* CdCl2 (space group #166): rev-vdW-DF2 volume 24.9 Å3/atom; vs measured: volume 24.94 Å³/atom (diffraction)
* BaMn3Co4O12 (space group Im-3): PBE+U E_form -1.69 eV per atom